DFT results

orthorhombic HfPb2GeO8 in Pmmm by DFT (PBEsol) => bulk modulus B 171 GPa
BeMg3S4 in I-42m by r2SCAN meta-GGA => lowest zone-center optical phonon frequency (negative if imaginary) 140.8 cm⁻¹, average high-frequency dielectric constant 4.052, zero-frequency electronic refractive index (directional average) 2.013, double refraction (n_e − n_o) -0.002
InGaAl4As6 in P3m1 by DFT (PBEsol) => average electron effective mass 0.08 m_0
chalcopyrite AgAlSe2 in I-42d by DFT (PBEsol) => formation energy -0.57 eV/atom
trigonal Hf2Zr2S3Se5 in P3m1 by DFT-LDA (remark: doubtful: the gap is so narrow that the bands may be inverted) => direction-averaged hole mass m_h (harmonic mean) 0.242 m_0
tetragonal YPd6Sb in P4/mmm by MACE-MPA-0 (machine-learned potential) => bulk modulus B 142 GPa
tetragonal TaZnGaGe in I-4m2 by DFT (PBEsol) => ab-plane ρ × λ 14.02 10⁻¹⁶ Ω m², ρ_0λ along c 24.05 10⁻¹⁶ Ω m², VRH Poisson's ratio 0.272, polycrystalline P-wave velocity 4.816 km/s, transverse elastic wave velocity in the polycrystal 2.694 km/s, Debye temperature derived from elastic moduli 359.5 K
K2NiF4-type Ca2SiO4 in I4/mmm, under biaxial strain of +3% in the (100) plane by MACE-MPA-0 (machine-learned potential) => atomic volume 11.4 Å³/atom; vs experimental value: unstrained Ca2SiO4 (P21/c): volume 12.32 Å³/atom (diffraction)
NaLiZrSe3 in C2/m, -0.8% biaxial strain in the (001) plane by HSE06 hybrid DFT => a 6.805 Å, lattice parameter b 11.58 Å, unit-cell edge length c 7.088 Å, density 4.473 g/cm^3, mean NN distance 2.730 Å, shortest bond length from Se to its first coordination sphere 2.680 Å
antiperovskite Mg3NAs, 10 GPa by HSE06 hybrid DFT => calculated minimum vertical band gap 2.301 eV
CsLuSe2 in P63/mmc by r2SCAN meta-GGA (remark: without LO-TO splitting) => maximum zone-center phonon frequency (no LO-TO splitting) 196 cm⁻¹
tetragonal Cu2GaAl3 in P-4m2 by MACE-MPA-0 (machine-learned potential) => lowest zone-center optical phonon frequency (negative if imaginary) 120.9 cm⁻¹
cubic Ba2YAuO6 in Fm-3m by r2SCAN meta-GGA => a 8.388 Å, density 7.389 g/cm^3, mean NN distance 2.210 Å
trigonal Al3As2Sb in P31m, constrained to the Ga3As2Sb lattice by HSE06 hybrid DFT => calculated minimum vertical band gap 1.626 eV
cubic NiAlGe in F-43m, +0.8% axial strain in the [110] direction by MS-PBEl => density of states within about 0.2 eV of the Fermi energy 0.334 states/eV per atom, average v_F 9.123 10⁵ m/s, strain energy 0.352 meV per atom, σ_uniaxial (tensile > 0) 0.944 GPa
cubic SrMgTi2O6 in Fm-3m by HSE06 hybrid DFT => calculated band gap 3.44 eV